crystal	space group	method	calculated smallest direct band-gap energy E_g,dir [eV]	measured
Ag2BiO3	Pnn2	HSE06 hybrid DFT	1.58	optical gap 1.25 eV (roughly, at an unstated temperature, by spectroscopic ellipsometry, on a polycrystal)